DFT results

We ran MEAM (force field) on body-centered cubic Pt and found that its volume is 14.7 Å³/atom. Measurements on Pt (Fm-3m) find a volume of 15.09 Å³/atom (diffraction).